Computed values

cubic Hf3Ni2Al (#227) by PBE → formation energy from the elements -0.45 eV atom⁻¹
orthorhombic WNb (#65), on the lattice of WMo by PBE → ⟨dNN⟩ 2.746 Å, average Nb-site bond length (8 nearest neighbors) 2.746 Å
monoclinic TaNbO5 (#10), at 20 GPa by PBEsol → directionally averaged hole effective mass (harmonic mean) 2.373 m0
fcc Cu by PBE → bulk elastic modulus 134 GPa [expt.: bulk modulus 140 GPa (fcc)]
2H-SiC (P63mc), +1.5% biaxial strain in the (0001) plane, other dimensions held by LDA → lowest q = 0 optical phonon frequency ν_opt (minus sign if imaginary) 261.8 cm-1
orthorhombic AuNiSe2 (#38), at 4.5 GPa by SevenNet-0 (machine-learned potential) → mean atomic volume 20.8 Å³/atom
orthorhombic Sr2SnS4 (#40), -2% uniaxial strain along [100] by r²SCAN → E_strain 1.367 meV atom⁻¹, stress along the uniaxial loading direction (positive for tension) -0.770 GPa
orthorhombic GeSiO3 (#38) by MACE-MPA-0 (machine-learned potential) → formation energy from the elements -2.03 eV atom⁻¹
Ge2SiN4 (Cc) by PBEsol → theoretical Eg 2.49 eV
L10 FeNi (P4/mmm) by LDA → DOS within ~0.2 eV of EF 0.680 states/eV per atom, mean carrier speed at the Fermi energy 4.145 10⁵ m/s, spin polarisation near the Fermi level -22.68 %, largest on-site spin moment 2.425 Bohr magnetons [expt.: Fe0.5Ni0.5 (alloy, Fm-3m): ordered moment 2.6 μB (for Fe, neutron diffraction and magnetometry)]
cubic CaTiO3 by PBEsol → mean atomic volume 11.4 Å³/atom [expt.: CaTiO3 (Pnma): volume 11.17 Å³/atom (298 K, diffraction)]
body-centered cubic V, +0.5% biaxial strain in the (110) plane by EAM (force field) → mean atomic volume 14.0 Å³/atom [expt.: unstrained V (Im-3m): volume 13.94 Å³/atom (diffraction)]
ZrSi2O6 (C222), +1% uniaxial strain along [100] by rigid-ion Morse (force field) → mean atomic volume 17.8 Å³/atom
WMoS2Se2, 2D sheet, +0.75% biaxial strain in its plane by GFN1-xTB (tight binding) → theoretical Eg 1.59 eV
tetragonal HfSiO4 (#113) by MACE-MPA-0 (machine-learned potential) → formation energy from the elements -3.11 eV atom⁻¹ [expt.: HfSiO4 (hafnon (zircon structure), I41/amd): formation enthalpy -2050.6 kJ/mol (298 K, drop solution calorimetry)]
Ga3As2Bi (I-4m2) by PBE → elastic stiffness constant C44 33.86 GPa, Poisson's ratio (Hill) 0.262, polycrystalline longitudinal sound velocity 3.842 km/s, polycrystalline shear wave velocity 2.182 km/s, Debye characteristic temperature from elastic data 241.5 K